First-principles data

[HSE06] Ni₂InSn₂ (space group P3m1) (remark: doubtful: it includes the strain energy of another functional's geometry): formation energy from the elements = -0.17 eV per atom
[LDA (VWN)] UIrPb₂ (space group Immm): net magnetic moment μ = 0.41 μB/atom
[PET-OMat-S (machine-learned potential)] HfFePb (space group Pnma): volume = 19.3 Å^3/atom
[PBEsol] chalcopyrite LiGaSe₂: volume = 23.0 Å^3/atom [measured: LiGaSe2 (Pna21): volume 22.98 Å³/atom (diffraction)]
[vdW-DF-cx] Y₂Sc₂BiTe₃ (space group Cmmm): DOS near EF (about ±0.2 eV) = 0.586 states/eV per atom
[r2SCAN+rVV10] Li₂Si₃O₇ (space group Pbcm), under uniaxial strain of +0.8% in the [100] direction (remark: doubtful): direction-averaged hole mass mh (harmonic mean) = 4.543 m₀
[BEEF-vdW] Sc₃Cu₂Hg (space group P4/mmm): DOS near EF (about ±0.2 eV) = 0.826 states/eV per atom
[SevenNet-l3i5 (machine-learned potential)] SrCrO2 (space group P4/mmm), +1% biaxial strain in the (100) plane: strain energy = 1.718 meV per atom, average in-plane stress (tensile positive) = 1.897 GPa